Computed values

| compound | symmetry | case | theory | remark | computed band-gap energy [eV] | observed |
|---|---|---|---|---|---|---|
| AlInN4Sc2 | P-4m2 | - | r2SCAN0 | doubtful: the k-points may have missed a band edge, or a crossing of bands | 3.9 | - |
| CaFe4O8Zn | R3m | -4.5% [1-100] uniaxial strain | LDA | - | 0.0 | - |
| CNTaZr | R3m | - | LDA | - | 0.0 | - |
| ordered Sc0.8Ga0.2N | R-3m | in the Sc4InN5 lattice | PBEsol | - | 0.4 | - |
| S2Se2TaW | - | nanosheet | PBEsol | - | 0.0 | - |
| Sn | P4/nmm | - | WC | - | 0.0 | Sn (α (gray tin), Fd-3m): band gap 0.0 eV (zero-gap) |
| Hf2O8SiTa | P-4m2 | at 1.5 GPa | PBE | - | 0.0 | - |
| MoSi6W2 | C222 | biaxially strained by +2.4% in the (100) plane | r2SCANh | - | 0.5 | - |
| HSe | P41212 | - | HSE06@PBE | - | 3.3 | - |
| HfTiSi2C4 | P3m1 | +1.5% biaxial strain in the (0001) plane | B3LYP | - | 2.4 | - |
| ordered W0.25Mo0.75Te2 | Pm | +1% [010] uniaxial strain | r2SCAN+rVV10 | - | 0.0 | - |
| ordered W0.5Mo0.5S2 | - | nanosheet, uniaxially strained by -1.5% along a shortest lattice vector | HSE06 | - | 2.3 | - |
| Pb2Se3Sn | Fmmm | - | optB88-vdW | - | 0.0 | Pb2Se3Sn (alloy, Fm-3m): band gap 0.1 eV (film, doped, 2 K, infrared Landau-level magneto-spectroscopy) |
| Cd2AsCl | R3m | - | r²SCAN | - | 0.0 | - |
| Cd3Hg3S4Se2 | Cm | - | PBE | - | 0.0 | - |
| GeSiO4 | Pmn21 | - | HSE06+D3(BJ) | - | 5.0 | - |